When monoclinic TiSi2O6 (C2/c) is calculated with r²SCAN, the cell volume per atom is 11.6 Å3/atom.
When EuB4O7 (Pmn21) is calculated with r²SCAN, the cell volume per atom is 8.4 Å3/atom. In experiments on EuB4O7 (Pmn21), the volume is 8.41 Å³/atom (diffraction).
When thortveitite-type erbium pyrosilicate is calculated with r²SCAN, the cell volume per atom is 12.7 Å3/atom. When Er2Si2O7 (P21/c) is measured, the volume is 12.69 Å³/atom (diffraction).
We ran r²SCAN on hexagonal trinickel nitride and found that its cell volume per atom is 9.6 Å3/atom.
We ran r²SCAN+U on AgVF5 (C2/c) and found that its cell volume per atom is 14.7 Å3/atom.
We ran r²SCAN on monoclinic Li6PS5I and found that its cell volume per atom is 20.1 Å3/atom.
We ran r²SCAN+U on tetragonal FeSnRuO6 (P42nm) and found that its cell volume per atom is 11.1 Å3/atom.
When rhombohedral Bi4Te3Se3 (R3m) is calculated with r²SCAN+rVV10, the cell volume per atom is 32.0 Å3/atom.
We ran r²SCAN on monoclinic europium(II) thiosilicate (Eu2SiS4) (P21/m) and found that its cell volume per atom is 23.7 Å3/atom. Experiment gives Eu2SiS4 (P21/m) a volume of 23.94 Å³/atom (diffraction).
When orthorhombic iodine dioxide fluoride (IO2F) (P212121) is calculated with r²SCAN+rVV10, the cell volume per atom is 14.2 Å3/atom.
We ran r²SCAN on orthorhombic manganese ditelluride (MnTe2) (Pnnm) and found that its cell volume per atom is 28.5 Å3/atom. When MnTe2 (Pa-3) is measured, the volume is 27.89 Å³/atom (diffraction).
When triclinic Na2Ba2UO2S4 (P-1) is calculated with r²SCAN, the cell volume per atom is 23.4 Å3/atom. In the lab, it shows a volume of 22.92 Å³/atom (100 K, diffraction).
We ran r²SCAN on CuMnGeS4 (Imma) and found that its cell volume per atom is 17.7 Å3/atom.
We ran r²SCAN on monoclinic dimanganese arsenide (Mn2As) (Pm) and found that its cell volume per atom is 15.3 Å3/atom. Experiment gives Mn2As (P4/nmm) a volume of 14.86 Å³/atom (diffraction).
We ran r²SCAN on tetragonal LaPd2O4 (I41/a) and found that its cell volume per atom is 13.0 Å3/atom.
When orthorhombic Tm2ZnS4 (Pnma) is calculated with r²SCAN, the cell volume per atom is 23.0 Å3/atom. Experimentally, it has a volume of 23.21 Å³/atom (diffraction).